DFT results

According to PBE, Fe3Ge in #221 (-0.5% uniaxial strain along [110]) has a calculated band gap Eg of 0.00 eV.

According to LDA, ordered Ga0.25Al0.75N in #6 has a calculated band gap Eg of 3.58 eV. In experiments on Ga0.25Al0.75N (alloy, wurtzite, P63mc), the band gap is 5.25 eV (film, 300 K, deep-UV photoluminescence).

According to PBEsol, LaYNb2O8 in #5 (-1.5% uniaxial strain along [010]) has a calculated band gap Eg of 3.64 eV.

According to PBE+D4, Ga3AsSb2 in #156 has a calculated band gap Eg of 0.00 eV.

According to mBJ, ordered PbSe0.5Te0.5 in #115 has a calculated band gap Eg of 1.08 eV. Experiment gives PbSe0.5Te0.5 (alloy, Fm-3m) a band gap of 0.3 eV (300 K, optical gap).

At the mBJ level, Sn3SiO8 in R-3 (+2% uniaxial strain along [11-20]) shows a calculated band gap Eg of 2.54 eV.

At the PBE level, FePdAgIn in F-43m (at 4 GPa) shows a calculated band gap Eg of 0.00 eV.

According to PBE, a sheet of chromium germanium telluride (-2.4% biaxial strain in its plane) has a calculated band gap Eg of 0.00 eV.

At the LDA level, GaSbBN3 in #156 shows a calculated band gap Eg of 0.00 eV.

According to PBE, Ru3Ni3P4 in Pmm2 (+1.6% uniaxial strain along [001], other dimensions held) has a calculated band gap Eg of 0.00 eV.

According to HSEsol, Sn4S3Se5 in Cm has a calculated band gap Eg of 1.23 eV.

According to HSE06@PBE, WMo3Se5Te3 in P3m1 has a calculated band gap Eg of 0.94 eV.

At the GW (G0W0 from PBE) level, lanthanum oxyselenide in #164 shows a calculated band gap Eg of 3.98 eV.

According to PBE+D3(BJ), ordered Mg0.5Zn0.5O in #8 has a calculated band gap Eg of 1.81 eV. In the lab, Mg0.5Zn0.5O (alloy, P63mc) shows a band gap of 4.5 eV (film).

According to SCAN, alpha-LiFeO2-type lithium indium oxide (+1.2% biaxial strain in the (001) plane) has a calculated band gap Eg of 2.51 eV. As measured, unstrained LiInO2 (tetragonal, I41/amd) has a band gap of 4.0 eV (powder, UV-vis diffuse reflectance).

According to GW (G0W0 from PBE), cubic potassium cadmium fluoride (at 6 GPa) has a calculated band gap Eg of 6.15 eV.

According to HSE06@PBE, a sheet of Sb2Se2Te (-0.8% biaxial strain in its plane) has a calculated band gap Eg of 1.07 eV.

According to r2SCAN, YBi2O4Cl in P4/mmm has a calculated band gap Eg of 1.83 eV. When YBi2O4Cl (P4/mmm) is measured, the band gap is 2.5 eV (powder, diffuse reflectance).

According to B3LYP, Cr2S3 in R-3 has a calculated band gap Eg of 1.66 eV. As measured, it has a band gap of 0.98 eV (powder, UV-Vis absorption).

At the HSE06 level, TiNbO4 in #119 (+1.6% uniaxial strain along [110]) shows a calculated band gap Eg of 0.00 eV.

At the PBEsol+D3 level, aluminum nitride (+0.8% uniaxial strain along [0001]) shows a calculated band gap Eg of 4.33 eV. In experiments on unstrained AlN (wurtzite, P63mc), the band gap is 6.2 eV (298 K).

At the r2SCAN level, AgIn in P3m1 (+1.6% uniaxial strain along [0001]) shows a calculated band gap Eg of 0.00 eV.

According to PBE, Li4BaN2 in I41/amd has a calculated band gap Eg of 0.74 eV.

At the PBE level, HfTa5Ti4Si6 in Amm2 shows a calculated band gap Eg of 0.00 eV.

According to HSE06, ruthenium diselenide in #205 has a calculated band gap Eg of 1.12 eV. In experiments on it, the optical gap is 1.0 eV (300 K, direct).

At the HSE06 level, NaBr in Fm-3m (on the lattice of NaCl) shows a calculated band gap Eg of 5.94 eV. Experiment gives unstrained NaBr (NaCl structure, Fm-3m) a band gap of 7.5 eV.

According to r2SCAN, AlHf2NbO8 in #82 has a calculated band gap Eg of 3.48 eV.

According to r2SCAN, Mn3AgZn2 in #65 has a calculated band gap Eg of 0.00 eV.

At the GLLB-SC level, smithsonite (zinc carbonate) (+1.5% biaxial strain in the (0001) plane) shows a calculated band gap Eg of 6.39 eV.

According to mBJ, MgScLuO4 in I4mm has a calculated band gap Eg of 3.83 eV.

At the WC level, Co3NiB2 in #42 (+1.5% uniaxial strain along [010]) shows a calculated band gap Eg of 0.00 eV.

At the GLLB-SC level, BaCd2P2 in #164 (+1.6% biaxial strain in the (0001) plane) shows a calculated band gap Eg of 1.17 eV. In experiments on unstrained BaCd2P2 (P-3m1), the band gap is 1.46 eV (powder, photoluminescence).